DFT results

Q: What does PBEsol+DMFT give for NbTeS4 [C2/m]?
A: The calculated E_gap is 0.0 eV.

Task: estimate the PBEsol result for Cd₄Pd₂GaAl [P6̄m2].
Answer: calculated E_gap 0.0 eV

Task: estimate the r2SCANh result for CdGa₂S₃Se [P1].
Answer: calculated E_gap 3.1 eV

Task: estimate the HSE06 result for MgBe₂P₂ [P3̄m1].
Answer: calculated E_gap 1.3 eV

Task: estimate the WC+SOC result for Ag₃ZnIn₂ [P4/mmm] (lattice parameters set to Mg₃ZnIn₂ values).
Answer: calculated E_gap 0.0 eV

Q: What does SCAN give for CsLi₂Bi [Pmmn]?
A: The calculated E_gap is 0.7 eV.

Task: estimate the rMGGAC result for Na₂SiS₃ [Cmc2₁] (lattice parameters set to Ag₂SiS₃ values).
Answer: calculated E_gap 3.8 eV

Q: What does r²SCAN give for MgZnGeO4 [Imma]?
A: The calculated E_gap is 3.0 eV.

Task: estimate the r²SCAN result for 1T-NiTe₂.
Answer: calculated E_gap 0.0 eV
Measurements on it find a band gap of 0 eV (a metal, no gap).

Task: estimate the DD-RSH-CAM result for HfZrN2Se [C2/m].
Answer: calculated E_gap 1.3 eV

Q: What does HSE12s give for Y₂C electride ((0001) plane strained biaxially by +0.8%)?
A: The calculated E_gap is 0.0 eV.
In experiments on unstrained Y2C (R-3m), the band gap is 0 eV (metallic, no gap).

Q: What does HSE06 give for LaVO₄ [P2/c] (lattice parameters set to LaTaO₄ values)?
A: The calculated E_gap is 3.5 eV.
Experiment gives LaVO4 (P21/c) an optical gap of 3.4 eV (roughly, from a Tauc plot that assumes an indirect gap, at room temperature, by diffuse reflectance, on a polycrystal).

Q: What does QSGW give for Ca₄AsP₁₁ [P1]?
A: The calculated E_gap is 2.1 eV.

Task: estimate the HSE06 result for V2Ir3Mg [P4/mmm] (on the lattice of V2Ir3Al).
Answer: calculated E_gap 0.0 eV

Q: What does PBE0 give for Sr₃CaSe₈ [P2]?
A: The calculated E_gap is 2.1 eV.

Q: What does HSE06 give for In₂GaAlSb₄ [Pm]?
A: The calculated E_gap is 0.5 eV.

Q: What does HSE06 give for LaAgMoWO₈ [I4̄]?
A: The calculated E_gap is 4.5 eV.

Task: estimate the RS-DDH result for MgTe [Cmc2₁].
Answer: calculated E_gap 3.7 eV
When MgTe (phase not stated) is measured, the band gap is 3.6 eV.

Q: What does LDA give for KAg2SbSe4 [I-42m] (+0.5% biaxial strain in the (100) plane)?
A: The calculated E_gap is 0.0 eV.

Q: What does DD-r2SCANH give for Li₂TlAsI₆ [R3̄]?
A: The calculated E_gap is 3.0 eV.

Task: estimate the B1WC result for AlBN2 [P-4m2] (at 5 GPa).
Answer: calculated E_gap 4.3 eV

Q: What does TPSSh give for Na₂Mg₂PSb [P4mm]?
A: The calculated E_gap is 1.5 eV.

Q: What does HSE06 give for LuAuSi [P6₃/mmc]?
A: The calculated E_gap is 0.0 eV.

Task: estimate the HSE06 result for Mn₃Ga₂Al [Cmmm] (+3% [010]/[001] shear strain).
Answer: calculated E_gap 0.0 eV